Computed values

Zn₁₂Pd₁₉Sr₁₆B (space group No. 187), no spin by r2SCAN => density ρ 6.17 g/cc, cohesive energy per atom 3.28 eV/atom, total density of states (TDOS) at E_F 0.388 per eV per atom
BWO (space group No. 41) by HSE06 (remark: without LO-TO splitting) => highest optical phonon frequency at Γ 1007 cm^-1; vs observed: Bi2WO6 (orthorhombic Aurivillius, Pca21): highest zone-centre phonon = 816 cm⁻¹ (powder, 300 K, Raman)
In₃₂Te₃₁SeS₁₆ (space group No. 8) by HSEsol => formation energy -0.5 eV/atom
calcium manganate (space group No. 62) by r²SCAN+U => density ρ 4.61 g/cc
Sc₇SbS₅ (space group No. 63) by r²SCAN+rVV10 => total magnetic moment per atom 0.0 μB per atom
calcium ferrite-type CaAl₂O₄ (space group No. 62) by HSE06 => calculated min. direct gap 6.76 eV, density ρ 4.00 g/cc, energy relative to competing phases 45 meV atom⁻¹; vs observed: CaAl2O4 (P21/c): density = 2.98 g/cm³
Ga₂MgGeN₄ (space group No. 31) by a learned potential, on slabs that it relaxed and DFT didn't => average surface energy of the equilibrium crystal shape from slabs relaxed with a machine-learned potential rather than DFT 2.24 J/m2, area fraction of the dominant facet family in the Wulff shape (MLIP-relaxed slabs, no DFT relaxation) 35 %, flatness of the equilibrium crystal shape from slabs relaxed with a machine-learning potential rather than DFT 1.02, equilibrium crystal shape (ECS) elongation from MLFF-relaxed slabs without DFT relaxation 1.4, sphericity of the equilibrium crystal shape from slabs relaxed with a machine-learning potential rather than DFT 0.919
YKSiS₄ (space group No. 4) by r2SCAN => formation energy -1.7 eV/atom